{"formula": "InTe₅Y₆", "sg": "#12", "xc": "r²SCAN+rVV10", "resistivity times mean free path along worst axis [×10⁻¹⁶ Ω m²]": 22.8}
{"formula": "La₃NSe₃", "sg": "#14", "xc": "r²SCAN+rVV10", "distance to the next valence band [eV]": 0.00}
{"formula": "Ca(O2)Cl2", "sg": "C2/m", "xc": "r²SCAN+rVV10", "net magnetic moment [μB/atom]": 0.00}
{"formula": "Al₃Au₄Y₂Zn", "sg": "#115", "xc": "r2SCAN", "volume [Å³/atom]": 19.4}
{"formula": "HfTi4Ir", "sg": "C2/m", "xc": "r2SCAN", "largest spin moment within a sphere [μB]": 0.29}
{"formula": "Ga₂Ir₃Nb", "sg": "#123", "xc": "r2SCAN", "unscreened plasma energy of free electrons [eV]": 6.09, "least unscreened plasma energy over polarisations [eV]": 6.00, "lowest plasmon [eV]": 22.78, "sunlight absorbed by an opaque piece [%]": 44, "daylight through a 10 nm film [%]": 19, "width of hyperbolic range [eV]": 0.00}
{"formula": "LaAlO3", "sg": "Imma", "xc": "r2SCAN", "gap slope with pressure [meV/GPa]": -1.0, "calculated gap slope with log volume [eV]": 0.21, "calculated least direct gap slope with log volume [eV]": 0.90, "hydrostatic bulk modulus [GPa]": 201, "expt.": "LaAlO3 (rhombohedral perovskite, R-3c): bulk modulus = 177 GPa (XRD)"}
{"formula": "CaF₆Nb", "sg": "#5", "xc": "r2SCAN", "site moments (Nb) [μB]": 0.49}
{"formula": "In₂Li₂SSe₃", "sg": "#5", "xc": "r²SCAN+rVV10", "energy above hull [meV/atom]": 2, "cohesive energy [eV/atom]": 3.51, "density [g/cm³]": 4.26}
{"formula": "BaBr₅Cu", "sg": "#15", "xc": "HSE06", "calculated least direct gap [eV]": 1.14, "calculated band gap with spin-orbit coupling [eV]": 0.60}
{"formula": "Ca₂N₄PuZr", "sg": "#10", "xc": "r2SCAN", "electron density of states mass [m_e]": 0.62, "effective density of conduction states at 300 K [per cm³]": 1.2e+19, "distance to the next conduction band of its spin [eV]": 0.00, "hole mass [m_e]": 1.1, "hole density of states mass [m_e]": 1.2, "effective density of valence states at 300 K [per cm³]": 3.4e+19}
{"formula": "Ge₃La₂PtZn₄", "sg": "#115", "xc": "r2SCAN", "colour CIELAB (L*)": 79, "colour CIELAB (a*)": 0.00, "colour CIELAB (b*)": 2, "colour CIELAB (C*)": 2}
{"formula": "GdHgRbTe₃", "sg": "#63", "xc": "r²SCAN+rVV10", "sizes of spin moments (with spin-orbit coupling, Gd) [μB]": 7.00}
{"formula": "Ir₃LuO₁₂Ra₄", "sg": "#166", "xc": "r2SCAN", "net magnetic moment [μB/atom]": 0.00}
{"formula": "MgCdPdO4", "sg": "Imma", "xc": "r2SCAN", "field gradient Vzz (Mg) [×10²¹ V/m²]": 2.06, "field gradient's asymmetry (Mg)": 0.60, "quadrupole coupling size (Mg) [MHz]": 9.90, "highest NQR line (Mg) [MHz]": 2.80, "field gradient Vzz (Cd) [×10²¹ V/m²]": -7.87, "field gradient's asymmetry (Cd)": 0.57}
{"formula": "CuNiPt₆", "sg": "#123", "xc": "r2SCAN", "plasma frequency [eV]": 4.97, "rms Fermi velocity [×10⁵ m/s]": 3.92, "resistivity times mean free path [×10⁻¹⁶ Ω m²]": 8.62, "lowest plasma frequency [eV]": 4.81, "highest plasma frequency [eV]": 5.04, "resistivity times mean free path along best axis [×10⁻¹⁶ Ω m²]": 8.47}
{"formula": "BaPdAuSb2", "sg": "P21/m", "xc": "r²SCAN+rVV10", "field gradient Vzz (Ba) [×10²¹ V/m²]": 1.62, "field gradient's asymmetry (Ba)": 0.32, "quadrupole coupling size (Ba) [MHz]": 9.27, "highest NQR line (Ba) [MHz]": 4.71, "field gradient Vzz (Pd) [×10²¹ V/m²]": -2.26, "field gradient's asymmetry (Pd)": 0.06}
{"formula": "Br₆LiSrU", "sg": "#163", "xc": "r²SCAN+U", "energy above hull [meV/atom]": 35, "density [g/cm³]": 4.45}
{"formula": "Cu₂Hf₂Zn₁₅", "sg": "#166", "xc": "r2SCAN", "mean interband ε2 from 800 to 2500 nm": 44}
{"formula": "Cd5GeBr12", "sg": "C2/m", "xc": "r²SCAN+rVV10", "field gradient Vzz (Ge) [×10²¹ V/m²]": 0.74, "field gradient's asymmetry (Ge)": 0.00, "quadrupole coupling size (Ge) [MHz]": 3.50, "highest NQR line (Ge) [MHz]": 0.583}
{"formula": "CuNbPd", "sg": "#107", "xc": "r2SCAN", "nearest neighbours (Pd–Cu) [Å]": 2.63, "nearest neighbours (Nb–Cu) [Å]": 2.74}
{"formula": "Sr5Co", "sg": "Pnma", "xc": "r2SCAN", "net magnetic moment [μB/atom]": 0.00}
{"formula": "EuRu₂Si₂", "sg": "#139", "xc": "r2SCAN", "site moments (Eu) [μB]": 6.72}
{"formula": "Fe₂Pt₉W", "sg": "#123", "xc": "r2SCAN", "mean Bader charge (W) [e]": 1.44, "mean Bader charge (Fe) [e]": 1.01, "mean Bader charge (Pt) [e]": -0.38}